Calculated properties

[r2SCAN+rVV10] Cr5B2Ge [I4/mcm], neutral Cr vacancy (3-fold site), 32-atom cell: electronic DOS in a window of about ±0.4 eV centered on the Fermi energy = 0.838 states/eV per atom
[PET-OMAD-S (machine-learned potential)] S5TeZn6 [C2, monoclinic] (remark: without LO-TO splitting): highest phonon wavenumber at q = 0 (without LO–TO splitting) = 325 cm⁻¹
[PBEsol] Pd5V4, slab model of the (001) surface, about 7 Å thick, with Ag for the outermost Pd: electronic DOS in a window of about ±0.2 eV centered on the Fermi energy = 0.948 states/eV per atom
[LDA] LaO3Sc [P2_1/m, monoclinic]: me* = 0.72 m_0
[rev-vdW-DF2] S5SeSn4Te2 [Pm, monoclinic]: electronic DOS in a window of about ±0.4 eV centered on the Fermi energy = 0.230 states/eV per atom
[HSE06] 6H-ZnS [P63mc], Sc substituting for Zn (site 2 of 3), 1 in 18 (remark: doubtful: it includes the strain energy of another functional's geometry): substitutional energy = -0.37 eV
[r2SCAN0] γ-Ni2O4Si: total magnetic moment per atom = 0.57 μB per atom
[r²SCAN] BaF12Rh2 [P-1, triclinic], 2D slab, 2 layers: largest single-site spin moment (m_max) = 1.064 Bohr magnetons
[r²SCAN] Ba5Bi2P [P-1, triclinic], C-for-P substitution (CP), 1 in 4: electronic DOS in a window of about ±0.4 eV centered on the Fermi energy = 0.532 states/eV per atom
[MACE-MPA-0 (machine-learned potential)] Co3Mg3RhTi [I2_12_12_1, orthorhombic]: bulk elastic modulus = 116 GPa
[SOGGA] NiTaTi2 [P4/mmm, tetragonal], (110) surface plane, 8.4 Å film: electronic DOS in a window of about ±0.2 eV centered on the Fermi energy = 1.256 states/eV per atom
[r2SCAN+D4] CdZn7S6Se2 [P3m1], neutral Cd-on-Zn antisite (site 6 of 7), 48-atom cell, from the pure elements: energy of formation = 0.55 eV
[r2SCAN+rVV10] Hf3S5Se5Zr2 [Cm, monoclinic], 2D slab, 2 layers: conduction band minimum below the vacuum level = 5.16 eV
[HSE06] BaMnS4Y [P2_1/m, monoclinic], Ca-for-Ba substitution (CaBa), 1 in 4 (remark: doubtful: it includes the strain energy of another functional's geometry): substitutional energy = 0.84 eV
[PBEsol] Ga2P4Sr3 [C2/c, monoclinic], Hg-for-Ga substitution (HgGa), 1 in 8: substitutional energy = 1.49 eV
[PBEsol] LaO6Y3 [R-3, rhombohedral]: enthalpy of formation = -3.54 eV per atom
[r²SCAN] BrLuO, Te-for-Br substitution (TeBr) in a sheet, 12.5% Te (remark: doubtful: the moment doesn't fit the electron count, so bands are partly filled on this k-mesh): net spin magnetic moment per cell = 0.778 Bohr magnetons, largest single-site spin moment (m_max) = 0.484 Bohr magnetons
[PBEsol] Ag3I4Li [I-42m, tetragonal], neutral Ag-site vacancy (VAg) (site 1 of 2), 32-atom cell, from the pure elements: energy of formation = 0.69 eV
[r²SCAN] CoGaY [P31m, trigonal], Al-for-Ga substitution (AlGa), 1 in 9: relative variation of the volume per atom = 0.062 %
[r2SCAN+SOC] Pd8ZnIn2 [C2/m], (110) surface, 11.7 Å film: computed Eg = 0.00 eV
[LDA] Fe2P2U [I4/mmm, tetragonal], Ru-for-Fe substitution (RuFe), 1 in 10: electronic DOS in a window of about ±0.4 eV centered on the Fermi energy = 1.529 states/eV per atom, spin polarization near EF = 1.20 %, net spin magnetic moment per cell = 0.186 Bohr magnetons, largest single-site spin moment (m_max) = 0.093 Bohr magnetons
[r2SCAN+D3(BJ)] Hf2NbTe6 [C2/m, monoclinic], 2D slab, 2 layers: cleaving energy = 0.38 J m-2
[r²SCAN] BCa2FN2 [Pnma, orthorhombic]: cell volume per atom = 13.8 Å3/atom [measured: volume = 13.91 Å³/atom (diffraction)]
[r²SCAN] F6LiScTl2 [Fm-3m, cubic]: computed widest band gap in the vicinity of the Fermi level = 4.870 eV, computed HOMO-LUMO energy gap ΔEHL = 4.870 eV
[PBEsol] Ni4AgIn [F-43m], Pd substituting for Ag, 1 in 4 (remark: not the ground state; doubtful): substitutional energy = -0.59 eV
[LDA] Rb2PtH6 [Fm-3m], neutral Rb vacancy, 36-atom cell: net spin magnetic moment per cell = 0.983 Bohr magnetons, largest single-site spin moment (m_max) = 0.033 Bohr magnetons
[r²SCAN] TaW2 [C2/m, monoclinic]: minimum nearest-neighbour distance = 2.735 Å
[r2SCAN+SOC] Pt5Ta4Zn [P4/mmm, tetragonal]: electronic DOS in a window of about ±0.2 eV centered on the Fermi energy = 0.434 states/eV per atom
[HSE06] MgPd2Y [P4/mmm, tetragonal], Ag-for-Mg substitution (AgMg), 1 in 8 (remark: doubtful: it includes the strain energy of another functional's geometry): substitutional energy = 0.77 eV
[LDA] GaSc2Sn3, slab model of the (001) surface, about 8 Å thick (on the ordered crystal's own axes): workfunction = 4.50 eV
[r2SCAN+SOC] Al4Ba2GeSi3 [C222, orthorhombic], Sn-for-Si substitution (SnSi) (5-fold site), 1 in 9: electronic DOS in a window of about ±0.4 eV centered on the Fermi energy = 0.305 states/eV per atom
[TM] Ta3W2Mo2 [P-1], (100) surface, 8.1 Å film: workfunction = 4.07 eV